DFT results

A neutral vacant strontium site (VSr) in SrCsN₉ in C2/c (supercell of 44 atoms) was studied in HSE06, where its calculated widest band gap in the vicinity of the Fermi level equals 3.960 eV, its calculated HOMO-LUMO energy gap ΔEHL equals 1.222 eV, its total spin magnetic moment of the cell equals 2 μB and its max. atomic spin moment ms equals 0.196 μB.
Within DSH, phosphorus replacing sulfur (PS) (next to 4 Cd) in Cd₄BeS₅ in I4̄ (1/15 substitution) is found to have a calculated widest band gap in the vicinity of the Fermi level of 1.685 eV, a calculated HOMO-LUMO energy gap ΔEHL of 0.679 eV, a total spin magnetic moment of the cell of 1 μB and a max. atomic spin moment ms of 0.273 μB.
In the lab, undoped TeO3 (R-3c) shows an optical gap of 3.1 eV (at an unstated temperature, by diffuse reflectance). Within HSE06, vanadium replacing tellurium in β-tellurium(VI) oxide (1/8 substitution) (remark: doubtful: the run may have ended in a false, metastable or unconverged electronic or spin state) is found to have a calculated widest band gap in the vicinity of the Fermi level of 2.706 eV and a calculated HOMO-LUMO energy gap ΔEHL of 0.000 eV.
Within RS-DDH, zinc replacing gold (ZnAu) in AuFr₄Br₃ in Cmmm (1/4 substitution) is found to have a calculated widest band gap in the vicinity of the Fermi level of 2.966 eV, a total spin magnetic moment of the cell of 1 μB and a max. atomic spin moment ms of 0.088 μB.
Gallium replacing germanium (GaGe) in Cr₂ZnGeO₆ in R3 (1/4 substitution) was studied in GGA-PBEsol, where its calculated widest band gap in the vicinity of the Fermi level equals 1.259 eV and its calculated HOMO-LUMO energy gap ΔEHL equals 0.000 eV.
Within r2SCAN+rVV10, titanium replacing vanadium (Ti(V)) in VMgO₃ in Cmcm (1/6 substitution) is found to have a calculated widest band gap in the vicinity of the Fermi level of 2.057 eV and a calculated HOMO-LUMO energy gap ΔEHL of 1.767 eV.
AuO in I4₁/a was studied in GW (G0W0 from r2SCAN), where its calculated widest band gap in the vicinity of the Fermi level equals 1.234 eV and its calculated HOMO-LUMO energy gap ΔEHL equals 1.234 eV.
Experimentally, Mg2Si (Fm-3m) has a band gap of 0.8 eV (approximate value). dimagnesium silicide in Fm3̄m was studied in DD-RSH-CAM, where its calculated widest band gap in the vicinity of the Fermi level equals 0.529 eV and its calculated HOMO-LUMO energy gap ΔEHL equals 0.529 eV.